First-principles data

Q: What does r²SCAN+DMFT at 300 K with a fixed double counting give for CoZn (space group P4/mmm) (double counting: fixed, bands: r2scan, kelvin: 300)?
A: The proportion of states on the magnetic ions at the poorer edge of the DMFT band gap, defined as 0 if the gap is absent or set by a broad band is 0.00 %.

Task: estimate the r²SCAN+U+rVV10 result for SnCu3O4 (space group C2/m, No. 12).
Answer: volume per atom 12.4 Å³/atom

Q: What does r²SCAN+rVV10 give for Mg2OCN2 (space group R-3m, No. 166)?
A: The ρ is 2.89 g/cm^3, the formation energy with respect to competing phases is 37 meV atom⁻¹ and the atomization energy per atom is 5.46 eV/atom.

Q: What does r²SCAN+rVV10 give for Hf3ScN5 (space group Cmcm, No. 63)?
A: The formation energy from the elements is -2.00 eV/atom.

Task: estimate the r²SCAN result for Ti3CaO6 (space group Ia-3, No. 206).
Answer: volume per atom 11.4 Å³/atom

Task: estimate the r²SCAN result for TiGa2ZnO6 (space group I212121, No. 24).
Answer: magnetic moment per atom 0.00 μB per atom

Q: What does r²SCAN+DMFT at 600 K with J = 0.4 eV and a fixed double counting, paramagnetic give for SnMn6Nb2Ti3 (space group P-3m1, No. 164) (j: 0.4, double counting: fixed, bands: r2scan, kelvin: 600)?
A: The energy gap from paramagnetic DMFT is 0.0 eV, the DFT+DMFT mass enhancement factor is 1.31, the Sommerfeld coefficient γ per formula unit from DMFT is 37.6 mJ/(mol K²), the largest long-lived local moment of the paramagnet along a single axis from dynamical mean-field theory is 0.29 Bohr magnetons and the largest DMFT instantaneous local moment m_inst along the spin quantisation axis is 1.81 Bohr magnetons.

Experimentally, FeF2 (P42/mnm) has a volume of 12.16 Å³/atom (diffraction).
Task: estimate the r²SCAN+U result for rutile-type FeF2.
Answer: volume per atom 12.2 Å³/atom

Q: What does r²SCAN+rVV10 give for Y4As2Se3 (space group Immm, No. 71)?
A: The volume per atom is 26.8 Å³/atom.

Task: estimate the HSE06 result for Cr2CdSeS3 (space group Imm2, No. 44).
Answer: calculated electronic band gap 1.73 eV

Q: What does r²SCAN+U give for Co5Cu2O8 (space group P2/m, No. 10)?
A: The formation energy from the elements is -1.05 eV/atom.

When LiBaH3 (Pm-3m) is measured, the density is 3.756 g/cm³ (perovskite, X-ray powder diffraction).
Task: estimate the r²SCAN result for LiBaH3 (space group Pm-3m).
Answer: ρ 3.82 g/cm^3 and atomization energy per atom 2.75 eV/atom